{"compound": "WNbO4", "space_group": "P-6m2", "system": "(0001) biaxial strain, ε = -1%", "method": "PBE+D3(BJ)", "cell volume per atom [A^3/atom]": 11.7}
{"compound": "PtCo3Si4", "space_group": "R3", "method": "TPSS", "remark": "doubtful: it includes the strain energy of another functional's geometry", "formation energy per atom [eV atom⁻¹]": -0.56}
{"compound": "YIn2N3", "space_group": "P-3m1", "system": "in the YSc2N3 lattice", "method": "HSEsol", "calculated minimum vertical band gap [eV]": 2.206}
{"compound": "LaLuS3", "space_group": "P21/m", "method": "MACE-MPA-0+D3(BJ) (machine-learned potential)", "min. optical phonon freq. at Γ (imag. as negative) [cm-1]": 55.15}
{"compound": "cubic BaTiO3", "space_group": "Pm-3m", "system": "uniaxially strained by -0.5% along [110]", "method": "r2SCAN", "strain energy [meV atom⁻¹]": 0.299, "σ (uniaxial, tension positive) [GPa]": -1.518}
{"compound": "AgCoO2", "space_group": "R-3m", "system": "uniaxially strained by -0.75% along [0001]", "method": "PBEsol", "calculated minimum vertical band gap [eV]": 0.457}
{"compound": "MgFeF4", "space_group": "Cmmm", "method": "PBE", "formation energy per atom [eV atom⁻¹]": -2.78}
{"compound": "NaCuO", "space_group": "I4/mmm", "system": "(001) biaxial strain, ε = -1.2%", "method": "RPBE", "calculated energy band gap [eV]": 1.20}
{"compound": "ordered W0.75Mo0.25SeTe", "space_group": "Pmm2", "system": "+3% (010) biaxial strain, out-of-plane dimension fixed", "method": "PBE+D3(BJ)", "remark": "doubtful", "strain energy [meV atom⁻¹]": 22.05}
{"compound": "ZnSiN2", "space_group": "R3m", "system": "uniaxially strained by -1.5% along [11-20]", "method": "HSE06@PBE", "calculated energy band gap [eV]": 2.18}
{"compound": "LiNbO3", "space_group": "P21/c", "method": "PBEsol", "d_min(Li–first shell) [Å]": 1.903, "longest Li–neighbour distance in the first coordination sphere [Å]": 2.257}
{"compound": "Nb2S5", "space_group": "I4/mmm", "method": "PBE", "cell volume per atom [A^3/atom]": 34.6}
{"compound": "In2AlAs2Sb", "space_group": "Imm2", "system": "uniaxially strained by -1% along [001]", "method": "LDA", "cell volume per atom [A^3/atom]": 27.7}
{"compound": "SrCdO2", "space_group": "R-3m", "system": "on the lattice of SrCaO2", "method": "HSE06@PBE", "calculated minimum vertical band gap [eV]": 3.788}
{"compound": "matlockite-type BaFCl", "space_group": "P4/nmm", "observed": "volume = 23.25 Å³/atom (diffraction)", "method": "r2SCAN+D3(BJ)", "cell volume per atom [A^3/atom]": 23.1}
{"compound": "ordered Ge0.5Si0.5O2", "space_group": "F-43m", "method": "RPBE", "cell volume per atom [A^3/atom]": 19.9}
{"compound": "ordered ZrS0.75Se1.25", "space_group": "P3m1", "system": "in the Pt4S3Se5 lattice", "method": "rev-vdW-DF2", "near-Fermi-level density of states (DOS, window half-width ≈ 0.4 eV) [states/eV per atom]": 0.162}
{"compound": "Sc4HfZrSi2O14", "space_group": "Cm", "method": "HSEsol", "calculated energy band gap [eV]": 6.54}
{"compound": "HfNiSi4", "space_group": "P2/c", "method": "PBEsol", "density [g/cm^3]": 6.623, "⟨d_NN⟩ [Å]": 2.376, "lattice constant a [Å]": 5.741, "b [Å]": 4.871, "unit cell dimension c [Å]": 6.290, "β (conventional cell) [°]": 94.85}
{"compound": "ordered Cs0.5Na0.5F", "space_group": "R-3m", "system": "(0001) biaxial strain, ε = +0.5%", "method": "PBE", "lattice constant a [Å]": 3.825, "unit cell dimension c [Å]": 19.17, "density [g/cm^3]": 3.977, "⟨d_NN⟩ [Å]": 2.637, "d_min(Cs–first shell) [Å]": 2.947, "longest Cs–neighbour distance in the first coordination sphere [Å]": 2.947}
{"compound": "Cd4HfSnO8", "space_group": "P2/m", "method": "HSE06@PBE", "calculated minimum vertical band gap [eV]": 2.209}
{"compound": "NaMgAlSe3", "space_group": "C2/c", "method": "r2SCAN", "CBM effective mass [m0]": 0.21}
{"compound": "TiSnS4", "space_group": "C2/m", "system": "in the HfSnS4 lattice", "method": "rev-vdW-DF2", "near-Fermi-level density of states (DOS, window half-width ≈ 0.2 eV) [states/eV per atom]": 0.189}
{"compound": "Sn2BiNbO6", "space_group": "Pmm2", "method": "HSE06@PBE", "calculated minimum vertical band gap [eV]": 2.718}
{"compound": "NaAgO", "space_group": "I4/mmm", "system": "uniaxially strained by -1% along [001]", "method": "HSE06@PBE", "calculated minimum vertical band gap [eV]": 2.515}
{"compound": "ordered Sn0.25Ge0.5Si0.25O2", "space_group": "P2/m", "system": "(001) biaxial strain, ε = +0.5%", "method": "PBEsol", "cell volume per atom [A^3/atom]": 9.7}
{"compound": "PbHgSe2", "space_group": "R-3m", "system": "at p = 3 GPa", "method": "PBE", "cell volume per atom [A^3/atom]": 25.7}
{"compound": "B2 PtAl", "space_group": "Pm-3m", "system": "(001) biaxial strain, ε = -0.75%", "method": "MEAM (force field)", "min. optical phonon freq. at Γ (imag. as negative) [cm-1]": 353.9}
{"compound": "WAsBr", "space_group": "P-6m2", "system": "on the lattice of WPBr", "method": "vdW-DF", "near-Fermi-level density of states (DOS, window half-width ≈ 0.2 eV) [states/eV per atom]": 0.801}
{"compound": "hcp Co", "space_group": "P63/mmc", "observed": "ordered moment = 1.71 μB (powder, for Co)", "method": "LDA", "near-Fermi-level density of states (DOS, window half-width ≈ 0.2 eV) [states/eV per atom]": 0.960, "mean magnitude of the group velocity on the Fermi surface [10⁵ m/s]": 3.369, "spin polarisation near the Fermi level [%]": -34.35, "highest spin magnetic moment among all atomic sites [μ_B]": 1.504}
{"compound": "AgCuSn2", "space_group": "P3m1", "method": "PBE", "remark": "doubtful", "mean magnitude of the group velocity on the Fermi surface [10⁵ m/s]": 9.149}
{"compound": "LiSbS2", "space_group": "R3m", "method": "PBEsol", "CBM effective mass [m0]": 0.78}